DFT results

At the LDA level, intermetallic WNi [P4/mmm] ((001)-plane biaxial strain: -0.8%) (remark: without LO-TO splitting) shows a highest optical phonon frequency at Γ of 238 cm⁻¹.

According to PBEsol, lanthanum scandium oxide (LaScO3) [P3m1] (lattice parameters set to LaLuO3 values) (remark: without LO-TO splitting) has a highest optical phonon frequency at Γ of 574 cm⁻¹.

At the PBEsol level, alpha-Bi ((0001)-plane biaxial strain: -0.5%) (remark: without LO-TO splitting) shows a highest optical phonon frequency at Γ of 98 cm⁻¹. As measured, unstrained Bi (rhombohedral, R-3m) has a highest zone-centre phonon of 90 cm⁻¹ (single crystal, 300 K, Raman scattering).

At the CHGNet 0.3.0 (machine-learned potential) level, Ge1 S1 Sn1 Te1 [R3m] (under biaxial strain of -3.6% in the (0001) plane, other dimensions fixed) (remark: without LO-TO splitting) shows a highest optical phonon frequency at Γ of 155 cm⁻¹.

According to PET-OMAD-S+D3(BJ) (machine-learned potential), β-GaSe [P6_3/mmc] (at p = 0.5 GPa) (remark: without LO-TO splitting) has a highest optical phonon frequency at Γ of 310 cm⁻¹. When GaSe (hexagonal layered (beta), P63/mmc) at ambient pressure is measured, the highest zone-centre phonon is 306.4 cm⁻¹ (single crystal, Raman scattering).

At the MACE-MPA-0 (machine-learned potential) level, PbSi3C4 [P3m1] (+0.75% uniaxial strain along [11-20]) (remark: without LO-TO splitting) shows a highest optical phonon frequency at Γ of 783 cm⁻¹.

At the r2SCAN level, gallium yttrium nitride (GaYN2) [P3m1] (remark: without LO-TO splitting) shows a highest optical phonon frequency at Γ of 646 cm⁻¹.

At the PET-OMat-S (machine-learned potential) level, sodium silver chloride (NaAg3Cl4) [P-43m] (remark: without LO-TO splitting) shows a highest optical phonon frequency at Γ of 192 cm⁻¹.

At the PBEsol level, a 2D sheet of Bi1 S3 Sb1 (+0.8% equibiaxial in-plane strain) (remark: without LO-TO splitting) shows a highest optical phonon frequency at Γ of 270 cm⁻¹.

At the MACE-MPA-0 (machine-learned potential) level, indium gallium antimonide (InGaSb2) [P3m1] (remark: without LO-TO splitting) shows a highest optical phonon frequency at Γ of 194 cm⁻¹.

According to PBE, ReO3-type WO3 ((110)-plane biaxial strain: -1%) (remark: without LO-TO splitting) has a highest optical phonon frequency at Γ of 602 cm⁻¹.

According to PET-OMAD-S (machine-learned potential), B13 Ge2 [R-3m] (remark: without LO-TO splitting) has a highest optical phonon frequency at Γ of 956 cm⁻¹.

According to CHGNet 0.3.0 (machine-learned potential), tungsten nitride (WN) [P-6m2] (lattice parameters set to NbN values) (remark: without LO-TO splitting) has a highest optical phonon frequency at Γ of 284 cm⁻¹.

According to GFN1-xTB (tight binding), C1 Ge1 [P3m1] (remark: without LO-TO splitting) has a highest optical phonon frequency at Γ of 679 cm⁻¹.

According to PBEsol, yttrium aluminum oxide (YAlO3) [R-3c] ((0001)-plane biaxial strain: +1.5%) (remark: without LO-TO splitting) has a highest optical phonon frequency at Γ of 734 cm⁻¹.

According to PET-OMat-S (machine-learned potential), Ge3 Pt7 Si5 Zr1 [Pm] (remark: without LO-TO splitting) has a highest optical phonon frequency at Γ of 376 cm⁻¹.

At the GFN1-xTB (tight binding) level, Al4 As1 P2 Sb1 [P-42m] (remark: without LO-TO splitting) shows a highest optical phonon frequency at Γ of 392 cm⁻¹.

According to PET-OMat-S (machine-learned potential), titanium cobalt palladium germanide (Ti3CoPd2Ge3) [Amm2] (remark: without LO-TO splitting) has a highest optical phonon frequency at Γ of 277 cm⁻¹.

At the PBE level, Al2 As1 P1 [P3m1] ((0001)-plane biaxial strain: +3%) (remark: without LO-TO splitting) shows a highest optical phonon frequency at Γ of 394 cm⁻¹.

According to PBE, lead zirconium titanium oxide (Pb2ZrTiO6) [R3m] (remark: without LO-TO splitting) has a highest optical phonon frequency at Γ of 766 cm⁻¹.

At the PBEsol level, B3 ZnO (remark: without LO-TO splitting) shows a highest optical phonon frequency at Γ of 385 cm⁻¹. In experiments on ZnO (P63mc), the highest zone-centre phonon is 551.7 cm⁻¹ (single crystal, 10 K, inelastic neutron scattering).

At the PBE level, CdHgZnSe3 [P3m1] (remark: without LO-TO splitting) shows a highest optical phonon frequency at Γ of 204 cm⁻¹.

According to MACE-MPA-0 (machine-learned potential), lithium tungsten oxide (Li4WO4) [I4/m] (remark: doubtful: it relaxed to a cell whose proportions differ from the given one's by over 8%; without LO-TO splitting) has a highest optical phonon frequency at Γ of 673 cm⁻¹.

At the revPBE level, silver tantalum niobium oxide (Ag2TaNbO6) [Amm2] (remark: without LO-TO splitting) shows a highest optical phonon frequency at Γ of 837 cm⁻¹.